DFT results

When As₃Be₂NSi₂ (space group C2, #5) is calculated with PBEsol, the cell volume per atom is 15 Å3/atom.
We ran r2SCAN on Cu₂Mg₄Y₃ (space group C2/m, #12) and found that its cell volume per atom is 24 Å3/atom.
When Co₃GeNiSi₃Ti₂ (space group P1, #1) is calculated with r2SCAN, the cell volume per atom is 13 Å3/atom.
We ran PBEsol on Li4SO (space group P4/mmm) and found that its cell volume per atom is 11 Å3/atom.
We ran PET-OMat-S (machine-learned potential) on Rb3CrF6 (space group Fm-3m) and found that its cell volume per atom is 20 Å3/atom.
We ran rigid-ion Morse (force field) on Al4Zr3O12 (space group R-3) and found that its cell volume per atom is 10 Å3/atom.
As measured, Nb2O7Sr2 (Cmc21) has a volume of 13.58 Å³/atom (diffraction). We ran PBEsol on Nb₂O₇Sr₂ (space group Cmcm, #63) and found that its cell volume per atom is 14 Å3/atom.
We ran HSE06 on F₆LuRb₃ (space group C2/m, #12) and found that its cell volume per atom is 21 Å3/atom.
We ran r2SCAN on La2PdN2 (space group I4/mmm) and found that its cell volume per atom is 18 Å3/atom.
We ran PBEsol on ordered Sn₀.₂₅Ge₀.₇₅S₀.₅Te₀.₅ (space group Cm, #8) and found that its cell volume per atom is 24 Å3/atom.
We ran r2SCAN on ordered Ta₀.₅Nb₁.₅TiPt (space group C2, #5) and found that its cell volume per atom is 17 Å3/atom.
We ran r2SCAN on BaSr4Ca8 (space group C2/m) and found that its cell volume per atom is 49 Å3/atom.